With PBE, we obtain for TiSnBa<sub>2</sub>O<sub>6</sub> [P4/mmm, no. 123] a V/N of 13.9 Å3/atom.

With PBE, we obtain for WTa<sub>4</sub>C<sub>5</sub> [I4/m, no. 87] (+3% [001] uniaxial strain) a V/N of 11.3 Å3/atom.

Calculations on W<sub>3</sub>Ti<sub>2</sub>HfN<sub>6</sub> [P3m1, no. 156] (ε<sub>biax</sub> = -1% in the (0001) plane) with PBE yield a density of states within about 0.4 eV of the Fermi energy of 0.365 states/eV per atom.

With SevenNet-0 (machine-learned potential), we obtain for SnHf<sub>3</sub>O<sub>8</sub> [P-4m2, no. 115] a V/N of 11.5 Å3/atom.

Calculations on Ni<sub>4</sub>Fe [C2/m, no. 12] (+1.6% [100] uniaxial strain) with PBE yield a calculated E<sub>g</sub> of 0.00 eV.

Calculations on Zn<sub>3</sub>Cd<sub>3</sub>S<sub>5</sub>Se [Cm, no. 8] (ε<sub>biax</sub> = +1% in the (001) plane) with optB88-vdW yield a harmonic average of the effective mass of holes over crystal directions of 0.363 m_0.

With LDA, we obtain for SrSn2 [P6/mmm] a calculated E<sub>g</sub> of 0.00 eV.

Calculations on ZrMnO<sub>3</sub> [R-3, no. 148] (+1.6% uniaxial deformation along [1-100], cell otherwise fixed) with PBEsol (remark: doubtful) yield a harmonic average of the effective mass of holes over crystal directions of 4.526 m_0.

With PBEsol, we obtain for wurtzite CdS (under an applied pressure of 2 GPa) a calculated E<sub>g</sub>^dir of 1.149 eV. Experimentally, CdS (greenockite, P63mc) at ambient pressure has a band gap of 2.4 eV.

With r2SCAN, we obtain for Sn<sub>2</sub>GeGa<sub>5</sub> [P3m1, no. 156] an a-axis length of 4.118 Å, a unit-cell parameter c of 13.08 Å, a density of 5.695 g/cm³ and an average nearest-neighbor distance of 2.614 Å.

Calculations on YSiGeNbS<sub>8</sub> [I-4m2, no. 119] with LDA yield a θ<sub>D</sub>^el of 383.0 K.

Calculations on Heusler SnMnNi<sub>2</sub> with r2SCAN yield a magnetic moment per atom of 1.11 μ_B/atom. In the lab, it shows a saturation moment per atom of 1.012 μB (saturation magnetisation).

Calculations on B<sub>3</sub>AlN<sub>2</sub>As<sub>2</sub> [P3m1, no. 156] (in the B<sub>3</sub>AlN<sub>2</sub>P<sub>2</sub> lattice) with PBEsol yield a density of states within about 0.2 eV of the Fermi energy of 0.055 states/eV per atom.

With SCAN, we obtain for TiAl<sub>2</sub>BaO<sub>6</sub> [P4/mmm, no. 123] a calculated E<sub>g</sub>^dir of 1.008 eV.

Calculations on t-ZrO<sub>2</sub> with PBEsol yield a calculated E<sub>g</sub>^dir of 3.988 eV. Measurements on ZrO2 (tetragonal, P42/nmc) find a smallest direct gap of 5.87 eV (film, nanostructure, 5 nm layers in Al2O3 nanolaminate, Al2O3 absorption subtracted, optical transmission and reflection).

With PBE, we obtain for B2 TaRu [Pm-3m] a V/N of 16.0 Å3/atom. Measurements on TaRu (Pm-3m) find a volume of 16.19 Å³/atom (diffraction).

With PBE, we obtain for Zr<sub>4</sub>Cr<sub>4</sub>Si<sub>7</sub> [I4/mmm, no. 139] a magnetic moment per atom of 0.00 μ_B/atom.

With PBEsol, we obtain for Ce₂MnN₂Cl₂ [I4/mmm, tetragonal] (under uniaxial strain of +3% in the [001] direction) a V/N of 16.4 Å3/atom.

Calculations on a sheet of BN (+0.75% biaxial strain in its plane) with HSE06@PBE yield an EA of 0.99 eV.

With r2SCAN, we obtain for ordered In<sub>0.8</sub>Al<sub>0.2</sub>As [R3m, no. 160] a V/N of 27.3 Å3/atom.

With r²SCAN+D3(BJ)-ATM, we obtain for VGaMg<sub>2</sub>P<sub>4</sub> [I-4, no. 82] (ε<sub>biax</sub> = +1% in the (100) plane) a strain energy per atom of 0.996 meV atom⁻¹ and a mean biaxial stress (tension positive) of 0.735 GPa.

With r2SCAN, we obtain for ordered Hf<sub>0.25</sub>Zr<sub>0.75</sub>O<sub>2</sub> [P-4m2, no. 115] (ε<sub>biax</sub> = -0.8% in the (001) plane) a V/N of 11.1 Å3/atom.

With r²SCAN+rVV10, we obtain for ordered W<sub>0.5</sub>Mo<sub>0.5</sub>S<sub>0.5</sub>Se<sub>1.5</sub> [P3m1, no. 156] (shear strain of +4.5% between the [1-100] and [11-20] directions) (remark: doubtful) a CBM effective mass of 0.57 m_0.

Calculations on SiGe [Cm] (-2.4% uniaxial strain along [010]) with Tersoff (force field) yield a V/N of 21.0 Å3/atom.